Calculated properties

At the r2SCAN0 level, HfTiN2O (space group I4mm) shows a calculated energy band gap of 3.12 eV.
At the optB88-vdW level, Li2PtSn (space group F-43m) shows a calculated energy band gap of 0.00 eV.
According to HISS, BaO2Zn (space group P3121) has a calculated energy band gap of 4.70 eV.
According to LDA, ZnZrNi2 (space group P4/mmm) has a calculated energy band gap of 0.00 eV.
At the SCAN+rVV10 level, Al4GaN5 (space group Immm) (external pressure of 9 GPa) shows a calculated energy band gap of 4.02 eV.
According to HSE06, GaIn2N4Y (space group Pm) has a calculated energy band gap of 1.76 eV.
According to HSE06, Mg5SSe4 (space group Immm) has a calculated energy band gap of 2.69 eV.
At the r2SCAN+SOC level, C3Hf4N (space group Cmmm) shows a calculated energy band gap of 0.00 eV.
At the r2SCAN level, CN2O2Y2 (space group P63/mmc) (uniaxially strained by +0.75% along [0001]) shows a calculated energy band gap of 4.38 eV.
At the PBEsol level, Na2RaS4Si (space group I-42m) shows a calculated energy band gap of 2.91 eV.
According to DSH, Al2BP2As (space group I-4m2) (-1.6% biaxial strain in the (001) plane) has a calculated energy band gap of 1.54 eV.
According to HSE06, Cl6Rb2Ti (space group R-3) (using the Rb2ZrCl6 cell parameters) has a calculated energy band gap of 3.65 eV.
According to PBEsol, chalcopyrite BCuSe2 (uniaxially strained by -1.5% along [110]) has a calculated energy band gap of 1.42 eV.
According to LC-ωPBE, Mg2MoO8Sc2W (space group C2/m) (remark: not the ground state) has a calculated energy band gap of 7.61 eV.
At the HSE06 level, CSi3 (space group P3m1) (external pressure of 5 GPa) shows a calculated energy band gap of 0.00 eV.
According to DD-RSH-CAM, BiKSe2 (space group R3m) (external pressure of 3 GPa) has a calculated energy band gap of 1.77 eV. As measured, BiKSe2 (R-3m) at ambient pressure has a band gap of 1.09 eV (powder, diffuse reflectance).